crystal & space group & case & method & remark & result & experiment \\
\hline
Pb$_{2}$O$_{3}$ & P2$_{1}$/c & ε_[100] = +2%, uniaxial & r²SCAN & - & volume 15.8 Å³ per atom & unstrained Pb2O3 (P21/c): volume = 15.28 Å³/atom (diffraction) \\
MoZnB$_{4}$ & Immm & - & PET-OMat-S (machine-learned potential) & - & volume 8.9 Å³ per atom & - \\
Bi$_{2}$In$_{2}$S$_{5}$O & P1 & -0.75% equibiaxial strain in (010) & r²SCAN & - & lowest optical phonon at the zone centre (negative if imaginary) 43.26 cm⁻¹; mean electronic relative permittivity 8.909; long-wavelength refractive index (mean over directions) 2.985 & - \\
CsVCl6 & C2/m & - & PET-OMat-S (machine-learned potential) & - & formation energy -1.47 eV per atom & - \\
ZrSn$_{2}$O$_{6}$ & P$\bar{3}$1m & - & GGA-PBEsol & - & bulk modulus 193 GPa & - \\
InAlN$_{2}$ & R$\bar{3}$m & - & HSE & - & calculated band gap 3.11 eV & Al0.5In0.5N (alloy, wurtzite, P63mc): optical gap = 2.56 eV (film, sputtered on sapphire, degenerate n-type 10^20-10^21 cm-3, Burstein-Moss shifted) \\
In$_{2}$AlBAs$_{4}$ & Amm2 & - & PET-OMat-S (machine-learned potential) & - & lowest optical phonon at the zone centre (negative if imaginary) 41.85 cm⁻¹ & - \\
NbO & Pm-3m & -0.5% uniaxial strain along [111] & GGA-PBEsol & without LO-TO splitting & highest zone-center phonon frequency 511 cm⁻¹ & - \\
Bi$_{2}$Ge$_{2}$O$_{7}$ & C2/m & - & r²SCAN & - & mean electron effective mass 0.51 electron masses & - \\
Sc$_{2}$PAs & R$\bar{3}$m & - & PET-OMAD-S (machine-learned potential) & - & bulk modulus 90 GPa & - \\
HfSn$_{2}$S$_{5}$Se & P3m1 & - & LDA & - & mean electron effective mass 0.46 electron masses & - \\
NbAl$_{3}$ & P6$_{3}$/mmc & - & GGA-PBEsol & - & density of states within about 0.2 eV of the Fermi level 0.528 states/eV per atom & - \\